compound	symmetry	system	experiment	functional	remark	result
Ge$_2$Sb$_2$SeTe$_4$	Cm, monoclinic	-	-	PET-OMat-S (machine-learned potential)	-	formation energy from the elements -0.10 eV per atom
SeS$_2$	C2, monoclinic	ε$_{biax}$ = +1% in the (010) plane	-	PBE0	-	calculated band-gap energy 2.73 eV
InAuSb2	R3m	-	-	PET-MAD-S 1.6 (machine-learned potential)	without LO-TO splitting	highest-frequency Γ mode without LO–TO splitting 166 cm⁻¹
L12 Pt$_3$Zn	-	ε_[001] = +1%, uniaxial	-	MACE-MPA-0 (machine-learned potential)	-	E(ε) − E(0) 0.532 meV atom⁻¹; longitudinal stress in uniaxial tension (+) or compression (−) 1.142 GPa
IrNi$_3$Si$_4$	Pm, monoclinic	ε$_{biax}$ = +1.5% in the (010) plane	-	DFT (r2SCAN)	-	cell volume per atom 12.7 Å³ per atom
Al$_4$Te$_2$SeS	P3m1, trigonal	-	-	DFT (LDA)	doubtful: it includes the strain energy of another functional's geometry	formation energy from the elements -0.51 eV per atom
cuprite (Cu$_2$O)	-	P = 6 GPa	Cu2O (Pn-3m) at ambient pressure: volume = 12.96 Å³/atom (diffraction)	PBE+U	-	cell volume per atom 13.2 Å³ per atom
Pd2ScHg	Fm-3m	-	-	DFT (LDA)	-	lowest zone-center optical phonon frequency (negative if imaginary) 110.2 cm⁻¹
La$_4$FeCuO$_8$	Cmmm, orthorhombic	ε$_{biax}$ = -0.8% in the (010) plane	-	DFT-PBEsol	-	unit-cell parameter a 5.571 angstrom; lattice constant b 12.58 angstrom; unit-cell parameter c 5.572 angstrom; mass density 6.827 g/cm³; nearest-neighbor distance averaged over all atoms 2.157 angstrom; minimum first-shell distance around Fe 1.874 angstrom
Sn$_3$Si$_4$Ge$_7$	R3m, rhombohedral	R3m ordering, 14% unlike pairs	-	DFT-PBEsol	-	mass density 4.781 g/cm³; nearest-neighbor distance averaged over all atoms 2.466 angstrom; unit-cell parameter a 4.088 angstrom; unit-cell parameter c 70.31 angstrom
Ni$_2$Ge	P6$_3$/mmc, hexagonal	-	-	AM05	-	electronic DOS in a window of about ±0.2 eV centered on the Fermi energy 0.617 states/eV per atom
TiVGe$_2$Si$_2$	F222, orthorhombic	ε_[100] = +0.8%, uniaxial	-	DFT (LDA)	-	electronic DOS in a window of about ±0.2 eV centered on the Fermi energy 0.373 states/eV per atom